Computed values

Calculations on Ag2CdSiTe4 (space group Ama2) with optPBE-vdW (remark: doubtful: it includes the strain energy of another functional's geometry) yield a heat of formation of -0.05 eV per atom. With N12, we obtain for Ba2 In4 Ir1 Pd1 (space group Amm2) (remark: doubtful: it includes the strain energy of another functional's geometry) a heat of formation of -0.42 eV per atom. With DFT-HSE06, we obtain for La4 Ru1 Zn3 (space group Pmm2) a heat of formation of -0.30 eV per atom. Calculations on NiAs-type PtSn (space group P63/mmc) with r2SCAN+SOC yield a heat of formation of -0.57 eV per atom. In experiments on PtSn (P63/mmc), the formation enthalpy is -117.2 kJ/mol, or -0.6071 eV/atom (298 K, direct calorimetry). Calculations on thortveitite-type Sc₂Si₂O₇ with MS1 yield a heat of formation of -3.32 eV per atom. With DFT-PBEsol, we obtain for Al1 Bi2 Mn1 O6 (space group R3) a heat of formation of -1.77 eV per atom. Calculations on O6 Pd1 Ta2 (space group P4̄2₁m) with DFT (LDA) (remark: doubtful: it includes the strain energy of another functional's geometry) yield a heat of formation of -2.46 eV per atom. With r2SCAN+D3(BJ), we obtain for ZrGe2SSe5 (space group Cm) a heat of formation of -0.59 eV per atom.